Calculated properties

K2Li4Te5 in Immm | r2SCAN | ρ: 3.89 g/cm3 | energy relative to competing phases: 112 meV per atom | cohesive energy per atom: 2.69 eV/atom
KSeCN in R3m | r²SCAN+rVV10 | min. optical phonon freq. (Γ point): 61 cm⁻¹ | ω_max(Γ) with LO–TO splitting: 2135 cm⁻¹
KAlMo2O8 (potassium aluminium molybdate) in P-3m1 | DD-r²SCANH with spin-orbit coupling | DD-r2SCANH minimum direct gap minus fundamental gap: 0.00 eV
Li4WO5 in I4 | HSE06 | theoretical E_g^dir: 5.03 eV | theoretical band gap with SOC: 4.88 eV | ρ: 5.43 g/cm3 | energy relative to competing phases: 32 meV per atom [lab value: Li4WO5 (P-1): band gap 4.12 eV (powder, UV-Vis diffuse reflectance), optical gap 4.12 eV (powder, absorption onset in UV-Vis diffuse reflectance)]